{"formula": "Li2TiN2", "sg": "P-3m1", "xc": "DD-RSH-CAM", "calculated band gap E_g [eV]": 2.12}
{"formula": "Ga3AlP2As2", "sg": "Amm2", "xc": "HSE06 hybrid DFT", "calculated band gap E_g [eV]": 1.92}
{"formula": "YOF", "sg": "No. 14", "experimental value": "YOF (R-3m): band gap 7.2 eV (powder)", "xc": "DD-RSH-CAM+SOC", "calculated band gap E_g [eV]": 8.68}
{"formula": "Ag2Cu3Al2", "sg": "C2/m", "xc": "r²SCAN-L", "calculated band gap E_g [eV]": 0.00}
{"formula": "ordered AgAlS₀.₅Se₁.₅", "sg": "No. 5", "xc": "HSE12", "calculated band gap E_g [eV]": 2.85}
{"formula": "Ga₂PBi", "sg": "No. 115", "xc": "LC-ωPBE", "calculated band gap E_g [eV]": 4.11}
{"formula": "Al3Sn", "sg": "Pm-3m", "xc": "HSE06 hybrid DFT", "calculated band gap E_g [eV]": 0.00}
{"formula": "SrAuAs", "sg": "No. 186", "case": "constrained to the CaAuAs lattice", "xc": "AM05", "calculated band gap E_g [eV]": 0.00}
{"formula": "LaNbO₄", "sg": "No. 14", "experimental value": "LaNbO4 (monoclinic fergusonite, C2/c): band gap 4.35 eV (powder, UV-vis diffuse reflectance)", "xc": "HSE06 hybrid DFT", "calculated band gap E_g [eV]": 3.54}
{"formula": "CuPS3", "sg": "P42/mnm", "case": "+1.2% uniaxial strain along [001]", "experimental value": "unstrained CuPS3 (P42/mnm): band gap 2.2 eV (298 K, UV-vis diffuse reflectance)", "xc": "DD-r²SCANH", "calculated band gap E_g [eV]": 2.41}
{"formula": "kotulskite (PdTe)", "sg": "P63/mmc", "case": "+0.5% biaxial strain in the (0001) plane", "experimental value": "unstrained PdTe (P63/mmc): band gap 0 eV (a metal, no gap)", "xc": "HSE06 hybrid DFT", "calculated band gap E_g [eV]": 0.00}
{"formula": "MgY2", "sg": "P4/mmm", "xc": "MS-B86bl", "calculated band gap E_g [eV]": 0.00}